1. RuNiSi₄ [#123]: r²SCAN E_form -0.35 eV atom⁻¹
2. Al4As3Sb [Pmm2], -2.4% biaxial strain in the (100) plane: PET-MAD-S 1.6 (machine-learned potential) (remark: without LO-TO splitting) highest-frequency Γ mode without LO–TO splitting 385 cm^-1
3. stishovite (SiO2) [P42/mnm]: SCAN mean atomic volume 7.8 Å³/atom [experiment: volume 7.75 Å³/atom (diffraction)]
4. SbAl3N2P2 [Pm], at 20 GPa: GGA-PBEsol density of electronic states g(E) within roughly 0.2 eV on either side of the Fermi level 0.139 states/eV per atom
5. Ga₄TeSeS₂ [#156], (0001)-plane biaxial strain: -0.8%: PBE+D3(BJ) cell length a 3.747 Å, cell length c 31.65 Å, density 4.744 g/cm³, average nearest-neighbor distance 2.443 Å, minimum first-shell distance around S 2.395 Å, maximum distance from S to its first-shell neighbors 2.395 Å
6. In3Pb2Se2 [R-3m]: MACE-MPA-0 (machine-learned potential) (remark: doubtful: it relaxed to a cell whose proportions differ from the given one's by over 8%) elastic stiffness c11 28.24 GPa, elastic stiffness c12 30.01 GPa, elastic stiffness c13 37.28 GPa, elastic stiffness c33 60.46 GPa, elastic stiffness c44 8.67 GPa
7. MnFe₂CoNi₈ [#12]: SevenNet-0 (machine-learned potential) B0 174 GPa
8. Na₄SSe [#38], lattice parameters set to Ag₄SSe values: GGA-PBE electron effective mass m* 0.22 m_0
9. SnSSe [Cm], -1% biaxial strain in the (001) plane: PBE+D3(BJ) orientationally averaged effective hole mass (harmonic average) 0.418 m_0, strain energy per atom 1.198 meV/atom, average in-plane stress (tensile positive) -0.782 GPa
10. HfTiO₄ [#216]: GGA-PBE static εr 5.0 [experiment: HfTiO4 (alloy, Pbcn): static permittivity 33 (293 K, dielectric measurement at 1 kHz)]
11. Cu₄InGa₃O₈ [#164], (0001)-plane biaxial strain: -3%: SevenNet-l3i5 (machine-learned potential) mean atomic volume 11.5 Å³/atom
12. SnGe₃ [#160], (0001)-plane biaxial strain: +0.5%: GGA-PBEsol cell length a 4.191 Å, cell length c 20.44 Å, density 5.393 g/cm³, average nearest-neighbor distance 2.512 Å, minimum first-shell distance around Ge 2.456 Å, maximum distance from Ge to its first-shell neighbors 2.649 Å
13. MgMnF4 [Cmmm]: GGA-PBEsol (remark: without LO-TO splitting) highest-frequency Γ mode without LO–TO splitting 490 cm^-1
14. Cd3Be3SSe5 [P3m1]: GGA-PBE elastic stiffness c13 35.58 GPa, elastic stiffness c33 136.0 GPa, elastic stiffness c44 18.19 GPa, ν_VRH 0.319, polycrystalline longitudinal sound velocity 4.207 km/s, polycrystalline transverse sound velocity 2.169 km/s
15. Cu: GGA-PBE density 8.905 g/cm³, average nearest-neighbor distance 2.559 Å, ⟨d⟩ from the Cu site to its 12 NNs 2.559 Å [experiment: density 8.93 g/cm³ (cubic, 298 K)]
16. Nb3Se4 [P63/m]: r²SCAN computed bandgap 0.00 eV [experiment: band gap 0 eV (a metal, no gap)]